DFT results

rhombohedral LiZr$_3$Co$_8$ in R3m
functional: r²SCAN
mean atomic volume: 13 A^3/atom

Cs2Mg3SnP4 in Ibam, (001) surface
functional: r²SCAN
surface energy per unit area: 0.3 J/m^2

orthorhombic Mg$_2$AsN$_3$ in Cmc2$_1$, (001) surface plane
functional: r²SCAN+rVV10
remark: may be polar
surface energy per unit area: 1.9 J/m^2

triclinic Hg$_3$Cd$_8$TaSe$_{12}$ in P1
functional: r²SCAN+rVV10
mean atomic volume: 29 A^3/atom

tetragonal ordered Hg$_{0.5}$Zn$_{0.5}$S in I$\bar{4}$2d
functional: HSE
theoretical VBM–CBM gap: 1.6 eV

MgHgO2 in R-3m
functional: r²SCAN, averaged at 300 K, over all directions
avg. m$_h$*: 2.13 m_0

cubic ScZr$_3$B in Pm$\bar{3}$m
functional: r²SCAN
ρ$_{calc}$: 5.12 g/cm³
cohesive energy E$_c$: 5.56 eV per atom
density of states at the Fermi level: 1.06 per eV per atom

tetragonal Hf$_4$TaN$_4$ in I4/m, (001) surface plane
functional: GGA-PBEsol
vacuum work function: 3.0 eV

α-Sr2V2O7 in P-1
functional: r²SCAN
theoretical VBM–CBM gap: 3.8 eV
experiment: band gap = 2.97 eV (powder, UV-visible absorption edge)

monoclinic Al$_2$Ge$_2$O$_7$ in C2/c
functional: r²SCAN
mean atomic volume: 11 A^3/atom
experiment: volume = 11.39 Å³/atom (diffraction)

orthorhombic Zr$_6$ON$_2$ in Pnnm, (120) surface plane
functional: r²SCAN
surface energy per unit area: 1.8 J/m^2

Hf$_2$InC MAX phase
functional: r²SCAN
ρ$_{calc}$: 11.42 g/cm³
energy above the convex hull of competing phases: -36 meV atom⁻¹
cohesive energy E$_c$: 6.50 eV per atom
density of states at the Fermi level: 0.23 per eV per atom
experiment: density = 11.57 g/cm³ (theoretical density from lattice parameters)

triclinic MgP$_4$O$_6$Cl$_{10}$ in P$\bar{1}$
functional: r²SCAN+rVV10
mean atomic volume: 22 A^3/atom
experiment: volume = 23.18 Å³/atom (diffraction)

tetragonal YPd$_4$Al$_8$ in I4/mmm
functional: r²SCAN+rVV10
formation energy from the elements: -0.7 eV per atom

hexagonal KNbS$_2$ in P6$_3$/mmc, neutral sulfur vacancy (V$_\text{S}$), under sulfur-rich conditions
functional: r²SCAN
defect formation energy: 4.4 eV

monoclinic FeNi$_5$ in C2/m
functional: r²SCAN
theoretical VBM–CBM gap: 0.0 eV

zircon (ZrSiO$_4$)
functional: r²SCAN
self-trapping energy for holes: 0.32 eV
depth of the hole polaron level: 1.27 eV

KGe26Te27 in Fm-3m, no spin
functional: HSEsol
formation energy from the elements: -0.1 eV per atom

Ba2FeGe2O7 in P-421m
functional: r²SCAN
largest site-resolved magnetic moment: 3.31 μ_B
spontaneous magnetization: 0.00 T
magnetic energy difference ΔE = E$_{other}$ − E$_{FM}$ (lowest-energy other order): -6 meV per magnetic atom

M'-type GdTaO$_4$
functional: r²SCAN+rVV10
bulk modulus B$_0$: 165 GPa

monoclinic ordered Ta$_{0.5}$Nb$_{2.5}$C$_2$ in C2/m
functional: r²SCAN
bulk modulus B$_0$: 251 GPa

c-Zr$_3$N$_4$, interstitial sodium atom (Na$_\text{i}$)
functional: r²SCAN
relaxation volume Ω$_{rel}$ of an interstitial sodium atom: 33.9 Å3
total magnetic moment of the cell with one extra Na atom relative to the pristine cell: 0.00 μ_B

monoclinic Pb$_2$WO$_5$ in C2/m
functional: HSE
mean atomic volume: 18 A^3/atom

Sn7WO16 in Immm
functional: GGA-PBEsol
bulk modulus B$_0$: 177 GPa